Relaxed structures from a DFT study of Er on In's site in InSb (F-43m)

They can include metastable forms and reference structures, such as a clean host or a free molecule. Learned potentials proposed many of the starting structures, and made any amorphous part.

A periodic cell (ErIn26Sb27), relaxed in r2SCAN+rVV10 with forces of up to 0.13 eV/Å left:
54
Lattice="9.7811 0 -9.7811 0 9.7811 -9.7811 9.7811 9.7811 0" pbc="T T T"
Sb 11.389 11.422 -17.959
Sb 14.655 14.659 -17.931
Sb 17.831 17.856 -17.823
In 9.785 6.502 -16.261
In 13.039 9.829 -16.304
In 9.789 13.043 -16.307
Sb 11.422 8.167 -14.677
Sb 8.156 11.425 -14.665
Sb 14.669 11.439 -14.675
Sb 11.414 14.659 -14.691
Sb 17.931 14.663 -14.653
Sb 14.671 17.938 -14.672
In 9.784 3.27 -13.042
In 6.521 6.529 -13.037
In 13.046 6.531 -13.04
In 9.781 9.778 -13.044
In 16.3 9.825 -13.043
In 13.034 13.048 -13.033
Sb 11.525 17.853 -11.505
Sb 11.416 4.896 -11.415
Sb 8.153 8.153 -11.408
Sb 14.68 8.165 -11.417
Sb 4.902 11.427 -11.406
Sb 11.409 11.41 -11.41
Sb 17.931 11.452 -11.407
Sb 8.161 14.684 -11.404
Sb 14.684 14.662 -11.411
In 6.515 3.271 -9.775
In 13.039 3.263 -9.776
In 3.302 6.501 -9.768
In 9.779 6.513 -9.782
In 16.272 6.501 -9.778
In 6.521 9.78 -9.778
In 13.041 9.777 -9.778
In 9.784 13.04 -9.777
Er 9.76 19.408 -9.803
Sb 11.406 8.15 -8.154
Sb 8.154 11.411 -8.151
Sb 14.658 11.424 -8.154
Sb 11.405 14.683 -8.153
Sb 8.147 4.895 -8.144
Sb 4.889 8.168 -8.137
In 6.489 0.035 -6.489
In 3.255 3.275 -6.519
In 6.521 6.529 -6.515
In 13.042 6.526 -6.523
In 9.783 9.778 -6.517
In 6.531 13.049 -6.527
Sb 4.89 4.897 -4.889
Sb 8.146 8.164 -4.881
Sb 11.408 11.42 -4.895
In 3.295 0.032 -3.286
In 6.529 3.277 -3.256
In 9.791 6.501 -3.291

A periodic cell (ErIn26Sb27), relaxed in r2SCAN+rVV10 with forces of up to 0.35 eV/Å left:
54
Lattice="9.7811 0 -9.7811 0 9.7811 -9.7811 9.7811 9.7811 0" pbc="T T T"
In 16.258 16.259 -19.549
Sb 11.373 11.405 -17.995
Sb 14.629 14.622 -17.953
Sb 17.824 17.813 -17.813
In 6.512 9.792 -16.273
Sb 11.421 8.147 -14.685
Sb 8.163 11.41 -14.668
Sb 14.632 11.418 -14.733
Sb 11.408 14.629 -14.735
Sb 17.928 14.638 -14.676
Sb 14.672 17.921 -14.695
In 3.312 9.794 -13.076
In 16.267 9.832 -13.092
In 13.033 13.042 -13.066
In 9.807 16.259 -13.101
In 16.304 16.294 -13.06
In 9.79 9.769 -13.047
In 6.553 13.064 -13.033
Sb 17.895 11.463 -11.462
Sb 11.549 17.814 -11.54
Sb 11.424 4.901 -11.441
Sb 8.154 8.133 -11.429
Sb 14.699 8.166 -11.415
Sb 4.918 11.413 -11.423
Sb 11.421 11.404 -11.423
Sb 14.685 14.641 -11.435
Sb 8.177 14.687 -11.4
In 6.521 3.276 -9.789
In 3.317 6.48 -9.786
In 9.792 6.515 -9.796
In 6.537 9.771 -9.796
In 13.058 9.787 -9.784
In 9.803 13.038 -9.786
Er 9.74 19.408 -9.829
Sb 8.147 4.904 -8.159
Sb 4.9 8.15 -8.161
Sb 11.415 8.152 -8.168
Sb 8.163 11.405 -8.166
Sb 14.691 11.41 -8.154
Sb 11.432 14.666 -8.155
In 9.774 3.239 -6.563
In 3.227 9.798 -6.574
In 6.522 13.037 -6.55
In 3.289 3.267 -6.52
In 0.017 6.474 -6.484
In 6.542 6.55 -6.51
In 13.04 6.514 -6.546
In 9.802 9.791 -6.529
Sb 4.916 4.899 -4.89
Sb 8.17 8.173 -4.884
Sb 11.433 11.414 -4.896
In 0.01 3.27 -3.279
In 3.291 6.545 -3.265
In 3.242 3.238 -0.033

A periodic cell (ErIn63Sb64), relaxed in r2SCAN+rVV10:
128
Lattice="-13.0415 0 13.0415 0 13.0415 13.0415 -13.0415 13.0415 0" pbc="T T T"
In -3.28 3.279 0.003
In -6.506 6.51 0.012
In -3.303 0.012 3.303
In -6.526 3.268 3.263
In -9.783 6.529 3.26
In -3.263 6.527 3.267
In -13.05 9.744 3.308
Sb -4.892 4.895 4.894
Sb -8.149 8.156 4.892
Sb -11.408 11.417 4.888
Sb -14.671 14.676 4.896
In -6.52 0.015 6.522
In -9.781 3.267 6.52
In -3.258 3.269 6.524
In -13.031 6.51 6.535
In -6.519 6.527 6.522
In -0.008 6.505 6.503
In -16.302 9.781 6.526
In -9.778 9.789 6.519
In -13.041 13.038 6.521
In -6.523 13.039 6.518
In -9.783 16.305 6.523
Sb -8.148 4.895 8.149
Sb -11.406 8.159 8.149
Sb -4.888 8.155 8.153
Sb -14.67 11.412 8.153
Sb -8.149 11.415 8.152
Sb -17.928 14.678 8.152
Sb -11.411 14.672 8.15
Sb -14.671 17.937 8.156
In -9.737 0.011 9.74
In -13.041 3.28 9.765
In -6.514 3.269 9.78
In -16.3 6.521 9.784
In -9.775 6.528 9.777
In -3.255 6.53 9.785
In -19.556 9.782 9.782
In -13.041 9.78 9.782
In -6.515 9.788 9.781
In -16.301 13.042 9.78
In -9.782 13.041 9.781
In -13.041 16.302 9.781
In -6.523 16.304 9.783
In -9.78 19.56 9.783
Sb -11.404 4.897 11.405
Sb -14.669 8.15 11.414
Sb -8.147 8.158 11.408
Sb -17.926 11.412 11.413
Sb -11.411 11.412 11.412
Sb -4.884 11.416 11.411
Sb -21.183 14.676 11.409
Sb -14.67 14.672 11.412
Sb -8.151 14.671 11.412
Sb -17.925 17.937 11.41
Sb -11.41 17.931 11.413
Sb -14.666 21.201 11.415
In -9.769 3.273 13.039
In -13.042 6.513 13.041
In -6.536 6.506 13.031
In -22.774 9.742 13.039
In -16.299 9.778 13.043
In -9.782 9.779 13.041
In -19.559 13.039 13.042
In -13.041 13.041 13.042
In -6.522 13.037 13.041
In -16.299 16.303 13.041
In -9.78 16.301 13.044
In -13.04 19.561 13.043
Er -13.051 25.971 13.031
In -16.344 22.784 13.052
Sb -14.677 4.896 14.679
Sb -11.414 8.148 14.668
Sb -17.932 8.157 14.678
Sb -21.192 11.417 14.676
Sb -14.671 11.411 14.672
Sb -8.154 11.411 14.672
Sb -24.43 14.711 14.689
Sb -17.928 14.673 14.671
Sb -11.411 14.671 14.673
Sb -4.899 14.675 14.674
Sb -21.194 17.932 14.674
Sb -14.668 17.931 14.675
Sb -8.155 17.938 14.675
Sb -17.966 21.159 14.675
Sb -11.414 21.2 14.672
Sb -14.777 24.362 14.78
In -13.04 3.272 16.311
In -9.782 6.521 16.299
In -19.562 9.788 16.306
In -13.041 9.779 16.3
In -6.524 9.781 16.302
In -16.3 13.042 16.302
In -9.78 13.042 16.303
In -22.812 13.067 16.312
In -19.559 16.304 16.299
In -13.039 16.3 16.305
In -16.301 19.56 16.302
Sb -14.674 8.158 17.935
Sb -17.928 11.415 17.935
Sb -11.41 11.41 17.93
Sb -21.184 14.681 17.94
Sb -14.67 14.671 17.934
Sb -8.153 14.678 17.933
Sb -24.448 17.932 17.929
Sb -17.931 17.934 17.932
Sb -11.408 17.936 17.929
Sb -21.193 21.19 17.929
Sb -14.675 21.161 17.966
Sb -17.955 24.45 17.956
In -16.3 9.788 19.569
In -9.777 9.781 19.558
In -13.041 13.036 19.563
In -16.3 16.304 19.56
In -19.561 19.564 19.562
Sb -14.67 11.416 21.202
Sb -17.946 14.681 21.178
Sb -11.411 14.674 21.188
Sb -21.191 17.935 21.192
Sb -14.676 17.938 21.189
Sb -24.448 21.158 21.157
Sb -17.93 21.191 21.196
Sb -21.167 24.45 21.17
In -16.318 13.069 22.807
In -26.067 22.784 22.78
Sb -14.704 14.724 24.423
Sb -17.936 17.938 24.449
Sb -24.34 24.36 24.351
Sb -21.158 21.161 24.451

A periodic cell (ErIn63Sb64), relaxed in r2SCAN+rVV10:
128
Lattice="-13.0415 0 13.0415 0 13.0415 13.0415 -13.0415 13.0415 0" pbc="T T T"
In -6.516 6.513 0.012
In -6.519 3.264 3.263
In -9.784 6.537 3.258
In -13.037 16.318 3.282
Sb -4.891 4.897 4.893
Sb -8.151 8.161 4.89
Sb -11.416 11.412 4.88
Sb -14.678 14.671 4.888
In -6.522 0.003 6.521
In -9.78 3.265 6.524
In -3.259 3.266 6.521
In -13.034 6.514 6.527
In -6.52 6.533 6.522
In -0.008 6.511 6.514
In -16.298 9.781 6.528
In -9.785 9.794 6.516
In -13.046 13.041 6.514
In -6.523 13.029 6.518
In -9.781 16.293 6.525
Sb -11.408 8.153 8.147
Sb -17.931 14.674 8.148
Sb -11.419 14.667 8.149
Sb -8.147 4.896 8.151
Sb -4.888 8.159 8.153
Sb -14.667 11.41 8.155
Sb -8.154 11.412 8.157
Sb -14.675 17.933 8.157
In -6.519 3.263 9.782
In -16.299 6.52 9.789
In -9.781 6.526 9.781
In -3.255 6.535 9.787
In -19.556 9.78 9.787
In -13.039 9.777 9.784
In -6.514 9.793 9.787
In -16.302 13.046 9.78
In -9.784 13.049 9.784
In -13.039 16.305 9.784
In -6.528 16.293 9.782
In -9.782 19.552 9.783
Sb -11.409 4.883 11.405
Sb -14.666 8.146 11.417
Sb -8.148 8.153 11.408
Sb -17.927 11.411 11.413
Sb -11.411 11.411 11.411
Sb -4.879 11.41 11.418
Sb -21.19 14.669 11.405
Sb -14.67 14.672 11.411
Sb -8.148 14.666 11.419
Sb -17.926 17.933 11.406
Sb -11.411 17.93 11.419
Sb -14.666 21.2 11.415
Er -13.044 0.02 13.044
In -13.042 6.505 13.042
In -6.528 6.511 13.032
In -16.3 9.778 13.046
In -9.784 9.777 13.04
In -19.564 13.042 13.039
In -13.042 13.042 13.042
In -6.515 13.038 13.047
In -22.799 16.318 13.042
In -16.297 16.307 13.041
In -9.778 16.302 13.046
In -3.283 16.316 13.037
In -13.038 19.57 13.044
In -16.323 22.796 13.059
Sb -14.676 4.883 14.674
Sb -11.417 8.146 14.665
Sb -17.935 8.154 14.676
Sb -21.198 11.414 14.665
Sb -14.67 11.411 14.672
Sb -8.157 11.41 14.668
Sb -24.388 14.73 14.734
Sb -17.927 14.669 14.663
Sb -11.411 14.67 14.672
Sb -4.891 14.671 14.676
Sb -21.176 17.934 14.675
Sb -14.662 17.93 14.671
Sb -8.155 17.932 14.68
Sb -17.949 21.169 14.676
Sb -11.411 21.204 14.669
Sb -14.73 24.396 14.732
In -16.301 6.526 16.303
In -9.785 6.52 16.293
In -19.566 9.795 16.3
In -13.04 9.78 16.302
In -6.527 9.779 16.296
In -22.802 13.044 16.321
In -16.297 13.049 16.301
In -9.78 13.044 16.305
In -19.555 16.291 16.301
In -13.037 16.302 16.307
In -16.3 19.553 16.298
In -13.057 22.797 16.324
In -16.328 26.071 16.326
Sb -14.673 8.154 17.934
Sb -17.923 11.411 17.929
Sb -11.412 11.411 17.933
Sb -21.178 14.668 17.943
Sb -14.661 14.665 17.936
Sb -8.151 14.676 17.934
Sb -24.445 17.939 17.943
Sb -17.932 17.925 17.93
Sb -11.404 17.935 17.93
Sb -21.194 21.184 17.926
Sb -14.679 21.171 17.948
Sb -17.947 24.439 17.945
In -16.295 9.791 19.571
In -9.784 9.776 19.557
In -13.037 13.038 19.573
In -16.302 16.293 19.556
In -19.56 19.56 19.561
Sb -14.665 11.409 21.204
Sb -17.948 14.669 21.176
Sb -11.404 14.671 21.195
Sb -21.19 17.925 21.188
Sb -14.678 17.938 21.18
Sb -24.445 21.168 21.175
Sb -17.929 21.186 21.195
Sb -21.179 24.438 21.179
In -16.325 13.045 22.799
In -13.047 16.317 22.799
In -26.063 22.796 22.804
In -22.798 26.07 22.799
Sb -14.737 14.73 24.386
Sb -17.947 17.936 24.45
Sb -21.175 21.17 24.446
Sb -24.394 24.4 24.399
In -22.797 22.799 26.067

A periodic cell (ErIn26Sb27), relaxed in HSE06 with forces of up to 0.12 eV/Å left:
54
Lattice="9.7811 0 -9.7811 0 9.7811 -9.7811 9.7811 9.7811 0" pbc="T T T"
Sb 11.42 11.449 -17.928
Sb 14.652 14.655 -17.926
Sb 17.812 17.829 -17.806
In 9.784 6.495 -16.255
In 13.046 9.82 -16.297
Sb 11.418 8.165 -14.674
Sb 8.153 11.423 -14.664
Sb 14.668 11.439 -14.675
Sb 11.419 14.655 -14.693
Sb 17.926 14.661 -14.653
Sb 14.671 17.934 -14.672
In 16.291 9.819 -13.052
In 9.787 3.277 -13.046
In 6.523 6.53 -13.036
In 13.048 6.537 -13.042
In 9.78 9.781 -13.042
In 13.035 13.047 -13.032
Sb 11.541 17.828 -11.525
Sb 11.419 4.902 -11.416
Sb 8.153 8.154 -11.408
Sb 14.679 8.164 -11.413
Sb 4.902 11.424 -11.409
Sb 11.409 11.41 -11.409
Sb 17.902 11.475 -11.436
Sb 8.16 14.686 -11.404
Sb 14.688 14.66 -11.415
In 6.511 3.277 -9.771
In 13.044 3.269 -9.784
In 3.307 6.493 -9.771
In 9.78 6.516 -9.781
In 16.262 6.492 -9.777
In 6.522 9.782 -9.78
In 13.042 9.78 -9.779
In 9.784 13.043 -9.779
Er 9.759 19.413 -9.802
Sb 11.407 8.152 -8.154
Sb 8.155 11.412 -8.151
Sb 14.66 11.421 -8.151
Sb 11.406 14.683 -8.152
Sb 8.145 4.901 -8.143
Sb 4.89 8.165 -8.142
In 6.488 0.03 -6.486
In 3.255 3.276 -6.52
In 9.782 3.268 -6.521
In 6.522 6.536 -6.512
In 13.04 6.529 -6.523
In 9.784 9.78 -6.518
In 6.53 13.048 -6.526
Sb 4.891 4.899 -4.889
Sb 8.15 8.164 -4.88
Sb 11.409 11.42 -4.895
In 3.297 0.029 -3.289
In 6.53 3.279 -3.254
In 9.791 6.493 -3.3

A periodic cell (ErIn26Sb27), relaxed in DD-RSH-CAM with forces of up to 0.12 eV/Å left:
54
Lattice="9.7811 0 -9.7811 0 9.7811 -9.7811 9.7811 9.7811 0" pbc="T T T"
Sb 11.414 11.445 -17.934
Sb 14.651 14.655 -17.926
Sb 17.809 17.829 -17.802
In 9.785 6.495 -16.254
In 13.044 9.823 -16.299
Sb 11.42 8.167 -14.675
Sb 8.155 11.424 -14.663
Sb 14.668 11.44 -14.675
Sb 11.419 14.655 -14.694
Sb 17.926 14.66 -14.653
Sb 14.671 17.934 -14.672
In 9.788 3.277 -13.046
In 6.523 6.53 -13.036
In 13.048 6.537 -13.042
In 9.78 9.781 -13.042
In 16.292 9.822 -13.05
In 13.034 13.047 -13.031
Sb 11.545 17.827 -11.528
Sb 11.419 4.903 -11.417
Sb 8.154 8.154 -11.407
Sb 14.68 8.165 -11.414
Sb 4.903 11.425 -11.408
Sb 11.408 11.41 -11.409
Sb 17.907 11.474 -11.431
Sb 8.161 14.686 -11.404
Sb 14.688 14.66 -11.415
In 6.512 3.277 -9.77
In 13.043 3.268 -9.783
In 3.308 6.493 -9.769
In 9.78 6.516 -9.781
In 16.262 6.493 -9.778
In 6.522 9.782 -9.779
In 13.042 9.779 -9.78
In 9.784 13.042 -9.779
Er 9.758 19.403 -9.804
Sb 11.407 8.151 -8.155
Sb 8.155 11.411 -8.151
Sb 14.659 11.422 -8.152
Sb 11.405 14.683 -8.153
Sb 8.145 4.901 -8.142
Sb 4.889 8.166 -8.14
In 6.487 0.034 -6.485
In 3.255 3.277 -6.52
In 9.783 3.267 -6.522
In 6.521 6.536 -6.511
In 13.04 6.529 -6.524
In 9.783 9.779 -6.518
In 6.531 13.048 -6.527
Sb 4.891 4.899 -4.889
Sb 8.149 8.165 -4.879
Sb 11.408 11.42 -4.896
In 3.298 0.032 -3.29
In 6.53 3.28 -3.254
In 9.79 6.493 -3.3
